Simulation summary

Within PW91, the (010) surface of MoPt2-type VNi₂ (8.8-Å-thick slab) is found to have a calculated band gap of 0.00 eV.

A two-dimensional structure of SbAsP₂ [P1] (1L) was studied in PBE+D3(BJ), where its calculated smallest direct gap equals 0.622 eV.

The (11-20) surface of In₂AlP₂As [P3m1] (6.2-Å-thick slab) was studied in DFT (LDA), where its CBM depth below vacuum equals 4.74 eV.

Within LAK, a gallium substitutional on silicon (Ga(Si)) in ringwoodite (magnesium orthosilicate) (dopant: Ga, 25%) is found to have a total magnetic moment per cell of 1 μB and a maximum spin magnetic moment on a single atom of 0.154 μB.

The (010) surface of TiSi (titanium monosilicide) [Cmmm] (10.3-Å-thick slab) was studied in DFT (PBE), where its E_vac − EF equals 3.64 eV.

Measurements on WSSe (alloy, P63/mmc) find an optical gap of 1.77 eV (1 layer, micro-photoluminescence peak). Within r2SCAN+D3(BJ), a two-dimensional structure of 2H-WSSe [P6₃mc] (3-layer slab) is found to have a calculated smallest direct gap of 0.584 eV.

A nitrogen substitutional on oxygen (N(O)) in ilmenite-type lithium metaarsenate (1 in every 24 substituted) was studied in SevenNet-l3i5 (machine-learned potential), where its energy of substitution equals 4.39 eV.

The (11-20) surface of ordered Cd₀.₅Zn₀.₅Te [P3m1] (6.6-Å-thick slab) was studied in HSE06@PBE, where its CBM depth below vacuum equals 3.27 eV.

Within HSE06@PBE, a (100) film of ZrO2 (about 8 Å thick, with Se for the outermost O) (remark: doubtful: the cells may differ in a second way, such as a distortion that only some of them made, so their differences needn't come from the stated change) is found to have an ionisation energy of 6.94 eV.

Within DFT (PBEsol), Na substituting for Li in LiBiHf2O6 [R3] (1 in 4) is found to have a unit cell dimension a of 5.608 Å, a cell length c of 14.20 Å, a mean distance between the dopant and its 6 nearest neighbours of 2.466 Å and a ΔV_atom/V_atom of 1.039 %.

A thin (100)-oriented layer of ordered NiGe₀.₅Si₀.₅ (about 9 Å thick, with titanium in place of the outermost germanium) was studied in DFT (PBE), where its E_vac − EF equals 3.38 eV.

Within DFT (PBEsol), the (10-10) surface of hcp Zn [P63/mmc] (13.6 Å film) (remark: doubtful) is found to have a near-Fermi-level density of states (DOS, window half-width ≈ 0.4 eV) of 0.239 states/eV per atom.

Within r2SCAN+rVV10, a two-dimensional structure of ordered NiCl₁.₅Br₀.₅ [C2/m] (1L) is found to have a CBM depth below vacuum of 4.98 eV.

Within DFT (PBE), the (100) surface of CoSbO₄ [I-4m2] (3.9-Å-thick slab) is found to have a CBM depth below vacuum of 6.02 eV.

The (100) surface of NiFe [C2/m] (4.1-Å-thick slab) was studied in DFT (r2SCAN), where its near-Fermi-level density of states (DOS, window half-width ≈ 0.2 eV) equals 1.090 states/eV per atom and its spin polarization ratio near the Fermi energy equals -71.83 %.

Ta3Mo3N4 [P4mm] was studied in SevenNet-l3i5 (machine-learned potential), where its formation enthalpy equals -0.77 eV atom⁻¹.

Within DFT (PBE), a nitrogen substitutional on sulfur (N(S)) (site 1 of 4) in HgMg₄ZnS₄Se₂ [Cm] (1 in every 8 substituted) is found to have a calculated largest energy gap near the Fermi level of 1.536 eV and a calculated E_gap (HOMO-LUMO) of 0.000 eV.

A phosphorus substitutional on nitrogen (P(N)) (next to 5 Ti and 1 Zr) in ordered Zr₀.₂₅Ti₀.₇₅N [Cmmm] (1 in every 16 substituted) was studied in DFT (LDA) (remark: doubtful: it includes the strain energy of another functional's geometry), where its energy of substitution equals 4.06 eV.

Measurements on C (Fd-3m) find a = 3.57 Å (diamond). C (carbon) [Fd-3m] was studied in DFT (PBE), where its unit cell dimension a equals 3.571 Å.

Within DFT (PBEsol), fluorite-type platinum dialuminide is found to have a near-Fermi-level density of states (DOS, window half-width ≈ 0.2 eV) of 0.393 states/eV per atom and a ⟨vF⟩ of 9.949 10⁵ m/s.

The (001) surface of Ni₃In₂Bi₂ [C2/m] (5.1-Å-thick slab) was studied in DFT (r2SCAN), where its mean distance to the closest neighbouring atom equals 2.610 Å, its film thickness (nucleus to nucleus) equals 3.563 Å and its shortest nearest-neighbor distance equals 2.587 Å.

Within DFT (PBE), TaMoS2Se2 [P-6m2] (remark: doubtful) is found to have a near-Fermi-level density of states (DOS, window half-width ≈ 0.4 eV) of 0.394 states/eV per atom.

CoPdSi₂ [P2₁] was studied in SevenNet-0 (machine-learned potential), where its lowest optical phonon frequency at Γ (imaginary shown as negative) equals 93.21 1/cm.

NbSeSBr₂ [P-1] was studied in PBE+D3(BJ), where its hole effective mass (harmonic mean over directions) equals 2.112 m0.